{"formula": "Sc5RuPt4", "sg": "P4/mmm", "xc": "DFT (r2SCAN)", "formation energy [eV per atom]": -1.19}
{"formula": "PuS2O9", "sg": "P-1", "xc": "DFT (r2SCAN)", "formation energy [eV per atom]": -1.81}
{"formula": "Zr5Ni2Ir", "sg": "I4/mcm", "xc": "DFT (r2SCAN)", "formation energy [eV per atom]": -0.48}
{"formula": "Cu3FeS4", "sg": "P-43m", "xc": "DFT (r2SCAN)", "formation energy [eV per atom]": -0.37}
{"formula": "ScZrAl2", "sg": "P4/mmm", "xc": "DFT (r2SCAN)", "formation energy [eV per atom]": -0.47}
{"formula": "CrAl3", "sg": "Pm-3m", "experimental value": "CrAl3 (phase not stated): formation enthalpy = -12 kcal/mol (298 K)", "xc": "DFT (r2SCAN)", "formation energy [eV per atom]": -0.17}
{"formula": "IrAsS", "sg": "Pmn21", "xc": "DFT (r2SCAN)", "formation energy [eV per atom]": -0.67}
{"formula": "YTaO4", "sg": "P21/c", "experimental value": "YTaO4 (M' monoclinic, P2/c): formation enthalpy = -2067 kJ/mol (powder, 298 K, oxide melt solution calorimetry with literature oxide enthalpies)", "xc": "DFT (r2SCAN)", "formation energy [eV per atom]": -3.48}
{"formula": "NdP5O14", "sg": "P21/c", "xc": "DFT (r2SCAN)", "formation energy [eV per atom]": -2.53}
{"formula": "Ca3Cu2In9", "sg": "Immm", "xc": "DFT (r2SCAN)", "formation energy [eV per atom]": -0.34}
{"formula": "Cs3K2OsO6", "sg": "C2/m", "xc": "DFT (r2SCAN)", "formation energy [eV per atom]": -1.49}
{"formula": "Mg3Ni5O8", "sg": "R-3m", "xc": "r²SCAN+U", "formation energy [eV per atom]": -1.92}
{"formula": "Rb3TlCd2F9", "sg": "P-3m1", "xc": "DFT (r2SCAN)", "formation energy [eV per atom]": -2.56}
{"formula": "K2PdH2F8", "sg": "P21/c", "xc": "DFT (r2SCAN)", "formation energy [eV per atom]": -2.13}
{"formula": "K4Cu3MgF12", "sg": "Cmmm", "xc": "r²SCAN+U", "formation energy [eV per atom]": -2.69}
{"formula": "Pd3GeAs", "sg": "Pmc21", "xc": "DFT (r2SCAN)", "formation energy [eV per atom]": -0.35}